How well do first-principles methods describe BaHgS2 (Pmc21)?

Volume
- calculated, PBE: 28.92 Å³/atom
- calculated, PBE+D3: 27.58 Å³/atom
- calculated, r2SCAN: 28.45 Å³/atom
- calculated, HSEsol: 27.27 Å³/atom
- calculated, LDA: 26.13 Å³/atom
- calculated, HSE06: 28.33 Å³/atom
- calculated, LAK: 29.7 Å³/atom
- calculated, HSE06+D3: 26.8 Å³/atom
- calculated, SCAN: 28.28 Å³/atom
- calculated, r²SCAN0: 28.26 Å³/atom
- calculated, PBE0: 28.43 Å³/atom
- calculated, rev-vdW-DF2: 27.86 Å³/atom
- calculated, rVV10: 28.63 Å³/atom
- calculated, the RPA on the volume (on r²SCAN's orbitals): 27.7 Å³/atom
- lab: 27.86 Å³/atom (296 K, diffraction)

Density
- calculated, derived from the RPA on the volume (on r²SCAN's orbitals): 6.02 g/cm³
- calculated, r2SCAN: 5.87 g/cm³
- calculated, PBE: 5.77 g/cm³
- calculated, r²SCAN+rVV10: 6.01 g/cm³
- calculated, r²SCANh: 5.88 g/cm³
- lab: 5.92 g/cm³ (measured density)